Calculated properties

Calculations on hexagonal close-packed rhenium with PBEsol yield an atomic volume of 15 A^3/atom. In the lab, it shows a volume of 14.71 Å³/atom (diffraction).
Calculations on Hf$_3$Sr$_2$BaO$_9$ in P$\bar{3}$m1 with PBE yield an atomic volume of 14 A^3/atom.
With PBEsol, we obtain for CuCo$_6$ in R$\bar{3}$m an atomic volume of 11 A^3/atom.
Calculations on LiNbO3-type lithium tantalate ((11$\bar{2}$0)-plane biaxial strain: +1.2%) with PBEsol yield an atomic volume of 11 A^3/atom. When unstrained LiTaO3 (R3c) is measured, the volume is 10.56 Å³/atom (diffraction).
Calculations on Al$_4$In$_2$N$_5$P in P3m1 ((0001)-plane biaxial strain: +0.5%) with PBEsol yield an atomic volume of 14 A^3/atom.
With PBEsol, we obtain for wurtzite aluminum phosphide an atomic volume of 21 A^3/atom.
With MACE-MPA-0 (machine-learned potential), we obtain for GaInAs$_2$ in Pmm2 an atomic volume of 27 A^3/atom.
Calculations on Fe$_3$Ru$_3$La$_2$Si$_4$ in P2/m (ε_[010] = -1%, uniaxial) with PBE yield an atomic volume of 16 A^3/atom.
With vdW-DF2, we obtain for Ga$_2$Y in P6/mmm an atomic volume of 23 A^3/atom. Measurements on it find a volume of 21.05 Å³/atom (diffraction).
Calculations on Ga$_2$InBN$_4$ in P3m1 with GFN1-xTB (tight binding) yield an atomic volume of 12 A^3/atom.
Calculations on octalithium plumbate in R$\bar{3}$ with SevenNet-0 (machine-learned potential) yield an atomic volume of 10 A^3/atom. In the lab, it shows a volume of 9.24 Å³/atom (diffraction).
Calculations on PbTl$_3$ in P6$_3$/mmc with PBE yield an atomic volume of 32 A^3/atom.
With SevenNet-l3i5+D3(BJ) (machine-learned potential), we obtain for In₆TeSSe₄ in Cm ((001) in-plane biaxial strain of -1.2%) an atomic volume of 27 A^3/atom.
Calculations on CuSiSb$_2$ in P4/mmm with PBE yield an atomic volume of 21 A^3/atom.
Calculations on tin monoxide in Fm$\bar{3}$m with r²SCAN+rVV10 yield an atomic volume of 16 A^3/atom. In experiments on SnO (P4/nmm), the volume is 18.13 Å³/atom (296 K, diffraction).
Calculations on AlTlNa$_2$Cl$_6$ in P4/mmm with PET-MAD-S 1.6 (machine-learned potential) yield an atomic volume of 30 A^3/atom.
Calculations on GeSi$_4$C$_4$Sn in Imm2 ((001)-plane biaxial strain: +1%) with PBE yield an atomic volume of 13 A^3/atom.
Calculations on K$_2$GeAs$_2$ in Ibam with r2SCAN yield an atomic volume of 31 A^3/atom. Experiment gives it a volume of 30.58 Å³/atom (diffraction).
Calculations on IrRu$_5$ in P$\bar{6}$m2 (ε_[1$\bar{1}$00] = +1.6%, uniaxial) with MACE-MPA-0 (machine-learned potential) yield an atomic volume of 14 A^3/atom.
Calculations on rock-salt barium selenide in Fm$\bar{3}$m with PET-OMat-S+D3(BJ) (machine-learned potential) yield an atomic volume of 36 A^3/atom. Measurements on BaSe (Fm-3m) find a volume of 35.94 Å³/atom (diffraction).
Calculations on Ge$_7$Si$_3$ in R3m with PBEsol yield an atomic volume of 22 A^3/atom.
With PET-OMat-S (machine-learned potential), we obtain for Mn$_5$Si$_3$ in P6$_3$/mcm ((0001)-plane biaxial strain: +1.5%) an atomic volume of 12 A^3/atom. When unstrained Mn5Si3 (P63/mcm) is measured, the volume is 12.38 Å³/atom (diffraction).
Calculations on PtRu$_{11}$ in Pmm2 with RPBE yield an atomic volume of 14 A^3/atom.
Calculations on InAl2P3 in I-4m2 with LDA yield an atomic volume of 22 A^3/atom.